Calculated properties

AM05 gives Cs1 Li1 Mo1 O4 in F-43m a Poisson's ratio (Voigt–Reuss–Hill average) of 0.387, an isotropic aggregate V<sub>P</sub> of 3.796 km s⁻¹, a polycrystalline transverse sound velocity of 1.630 km s⁻¹ and an elastic Debye temperature θ<sub>D</sub> of 197.4 K.
PBE predicts that Au1 Bi8 Pd1 in C222 (on the lattice of PdAuSn8) has an average DOS within approximately ±0.2 eV of the Fermi level of 0.523 states/eV per atom.
LDA gives Ge2 O8 Si1 Sn1 in C2/m (C2/m order with 33% unlike pairs) (remark: doubtful: it includes the strain energy of another functional's geometry) a formation enthalpy of -2.21 eV/atom.
PBEsol+D3 predicts that alpha-NaS in P-62m has a CBM effective mass of 0.37 m0.
LDA predicts that Ge5 Si4 Sn1 in I-4m2 (-1% uniaxial strain along [110]) has a computed minimum direct energy gap of 0.178 eV.
PBE gives Ti2GaAl in Pmmm (-2% biaxial strain in the (001) plane) a relative change in the (001) interplanar spacing of 1.860 %.
PBEsol predicts that Al8 C4 O1 S3 in R3m (+1.5% biaxial strain in the (0001) plane, other dimensions held) (remark: doubtful) has a direction-averaged hole mass m<sub>h</sub> (harmonic mean) of 0.455 m0.
r²SCAN predicts that InGa5N6 in Cm (+2% uniaxial strain along [001]) has a CBM effective mass of 0.15 m0.
PBE gives CoNiSi4 in R-3m (+1% biaxial strain in the (10-10) plane) an average DOS within approximately ±0.4 eV of the Fermi level of 0.228 states/eV per atom, a strain energy per atom of 2.244 meV atom⁻¹ and a ⟨σ<sub>∥</sub>⟩ (tension positive) of 2.763 GPa.
PET-OMAD-S (machine-learned potential) predicts that Al4 C2 Ge1 in R3m has an atomic volume of 14.2 Å³ per atom.
HSE06 gives zinc-blende GaN in F-43m a computed minimum direct energy gap of 3.052 eV. When it is measured, the band gap is 3.3 eV (zincblende, low temperature).
PBEsol predicts that FeCoGe2 in P21 has a mass density of 8.950 g/cm^3, an average nearest-neighbor distance of 2.351 angstrom, a unit cell dimension a of 4.591 angstrom, a unit cell dimension b of 4.578 angstrom, a c-axis length of 4.592 angstrom and a cell angle beta (conventional cell) of 90.28 degrees.
PBE predicts that Hf1 O4 Ti1 in Pc has a mass density of 7.292 g/cm^3, an average nearest-neighbor distance of 1.924 angstrom, a unit cell dimension a of 4.976 angstrom, a unit cell dimension b of 4.985 angstrom, a c-axis length of 5.367 angstrom and a cell angle beta (conventional cell) of 96.62 degrees. When Hf1 O4 Ti1 (Pbcn) is measured, the density is 7.21 g/cm³.
SevenNet-l3i5 (machine-learned potential) gives Co6 Mg1 Si6 in P6/mmm (remark: without LO-TO splitting) a top zone-centre optical mode of 481 cm^-1.
PBE gives Ruddlesden-Popper Sr<sub>2</sub>SnO<sub>4</sub> in I4/mmm (-2.4% biaxial strain in the (100) plane) a CBM effective mass of 0.36 m0.
TPSS predicts that cubic SrZrO3 in Pm-3m (+2% biaxial strain in the (111) plane) has a CBM effective mass of 0.50 m0.
PBEsol predicts that NiAs-type MoN in P6<sub>3</sub>/mmc (+2.25% uniaxial strain along [0001]) has a computed energy gap of 0.00 eV. In experiments on unstrained MoN (phase not stated), the band gap is 0 eV (a metal, no gap).
AM05 gives In2O in Pn-3m a lowest zone-centre optic mode frequency (negative when imaginary) of -89.98 cm^-1.
r²SCAN gives H1 Sn1 in P4<sub>2</sub>/mmc (remark: doubtful: it relaxed to a cell whose proportions differ from the given one's by over 8%) an atomic volume of 16.7 Å³ per atom.
CHGNet 0.3.0+D3(BJ) (machine-learned potential) gives cubic BaSnO3 in Pm-3m (-0.5% uniaxial strain along [001]) an atomic volume of 14.4 Å³ per atom. Measurements on unstrained BaSnO3 (Pm-3m) find a volume of 13.87 Å³/atom (diffraction).
MACE-MPA-0 (machine-learned potential) predicts that TiSn2PtSe8 in C2/m has a formation enthalpy of -0.51 eV/atom.
GFN1-xTB (tight binding) predicts that S2 Ti1 in P-3m1 (+1.5% biaxial strain in the (0001) plane) (remark: doubtful: it relaxed to a cell whose proportions differ from the given one's by over 8%) has an atomic volume of 17.7 Å³ per atom. Measurements on unstrained S2 Ti1 (P-3m1) find a volume of 18.96 Å³/atom (diffraction).
PBE+D3(BJ) gives Mo1 S3 Se1 W1 in P3m1 (-1.5% uniaxial strain along [1-100]) a unit cell dimension a of 3.149 angstrom, a c-axis length of 24.60 angstrom, a mass density of 7.089 g/cm^3, an average nearest-neighbor distance of 2.414 angstrom, a distance from tungsten to the closest atom in its first coordination shell of 2.395 angstrom and a distance from W to its farthest first-shell neighbor of 2.527 angstrom.
PBE predicts that rock-salt LiF (+1% biaxial strain in the (001) plane) has a lowest zone-centre optic mode frequency (negative when imaginary) of 242.8 cm^-1, a direction-averaged optical dielectric constant of 2.041, a mean long-wavelength refractive index of 1.429 and a signed birefringence (n<sub>ε</sub> − n<sub>ω</sub>) of 0.000. Experimentally, unstrained LiF (Fm-3m) has an electronic permittivity of 1.9 (from n squared) and a refractive index of 1.38 (visible).
rev-vdW-DF2 predicts that Mo in Im-3m (at 1.5 GPa) has an atomic volume of 15.6 Å³ per atom. Measurements on Mo (Im-3m) at ambient pressure find a volume of 15.58 Å³/atom (diffraction).
PBE+D3(BJ) gives SnMoSSe3 in P3m1 an atomic volume of 21.5 Å³ per atom.
PBEsol gives Al3 As2 In1 Sb2 in Amm2 (on the lattice of GaAl3Sb2As2) a G<sub>VRH</sub> of 29.56 GPa, an isotropic Young's modulus in the Voigt–Reuss–Hill (VRH) scheme of 77.96 GPa, a Poisson's ratio (Voigt–Reuss–Hill average) of 0.319, an isotropic aggregate V<sub>P</sub> of 4.855 km s⁻¹ and a polycrystalline transverse sound velocity of 2.503 km s⁻¹.
PBE predicts that Ge3Si in P-4m2 has an atomic volume of 23.0 Å³ per atom.
GFN1-xTB (tight binding) predicts that zinc-blende AlP (+2% biaxial strain in the (111) plane) has an atomic volume of 22.1 Å³ per atom.
LDA predicts that an isolated sheet of Hf1 Pt1 S2 Se2 has a CBM effective mass of 0.38 m0.
PBE gives B2 Fe6 Sn5 in Amm2 a formation enthalpy of 0.00 eV/atom.
PBEsol gives double perovskite Sr<sub>2</sub>ZnMoO<sub>6</sub> in I4/m a formation enthalpy of -2.47 eV/atom.